According to r²SCAN, corrected for spin-orbit coupling, Tl4PbTe3 in I4/mcm has a calculated band gap of 0.08 eV. Measurements on Tl4PbTe3 (I4/mcm) find a band gap of 0.19 eV (tetragonal, single crystal, ellipsometry / UV-vis diffuse reflectance).
According to AFQMC, zinc-blende indium(III) phosphide in F-43m (on the r2SCAN+rVV10 structure) (remark: in a supercell of 8 atoms, carried to the infinite crystal by the RPA) has a volume of 25.2 Å³ per atom. Measurements on it find a volume of 25.03 Å³/atom (diffraction).